Calculated properties

| Formula | Symmetry | System | Theory | Remark | Result | experiment |
|---|---|---|---|---|---|---|
| CuPdV3 | I4mm, #107 | - | DFT-PBEsol | - | resistivity ρ at 300 K 38.2 μΩ-cm | - |
| MgCd2SeSTe | Cm | - | vdW-DF2 | - | lowest optical-branch frequency at the BZ center (negative for an imaginary mode) 43.10 1/cm | - |
| ZrBaN2 | I-42d, #122 | - | hybrid DFT (HSE06) | - | calculated bandgap 3.16 eV | ZrBaN2 (P4/nmm): band gap = 1.97 eV (polycrystal, optical absorption edge) |
| PtPdW | Cmcm, #63 | - | DFT-PBEsol | without LO-TO splitting | highest Γ-point phonon frequency 237 1/cm | - |
| 1T-titanium ditelluride | - | +0.5% strain applied along the [1-100] axis | DFT (r2SCAN) | - | density of states within about 0.2 eV of the Fermi energy 0.424 states/eV per atom; average Fermi velocity 3.968 10⁵ m/s | - |
| CdNaP | P4/nmm, #129 | - | PBEsol on HSE06 bands with spin–orbit coupling | - | directionally averaged electron mobility at 300 K 811.0 cm²/(V s); μe,ab (300 K) 859.9 cm²/(V s); electron mobility along the c axis at 300 K 713.2 cm²/(V s); directionally averaged hole mobility at 300 K 46.61 cm²/(V s); hole mobility perpendicular to the c axis at 300 K 59.64 cm²/(V s); hole mobility parallel to c at T = 300 K 20.54 cm²/(V s) | - |
| Al3PAs2 | P3m1 | - | SevenNet-l3i5 (machine-learned potential) | - | B0 71 GPa | - |
| iridium monosilicide | P4/nmm, #129 | - | DFT-PBEsol | without LO-TO splitting | highest Γ-point phonon frequency 391 1/cm | - |
| niobium | R-3m, #166 | - | DFT-PBEsol | - | resistivity ρ at 300 K 17.7 μΩ-cm | Nb (Im-3m): resistivity = 12.5 μΩ cm (273.15 K, high purity) |
| Au2CaF8 | C2/m, #12 | - | rVV10 | without LO-TO splitting | highest Γ-point phonon frequency 564 1/cm | - |
| Rb3KBr2Cl2F4 | Amm2, #38 | - | DFT-PBEsol | - | formation energy per atom -1.88 eV/atom | - |
| SnScBa2O6 | Fm-3m, #225 | - | DFT (r2SCAN) | without LO-TO splitting | highest Γ-point phonon frequency 719 1/cm | - |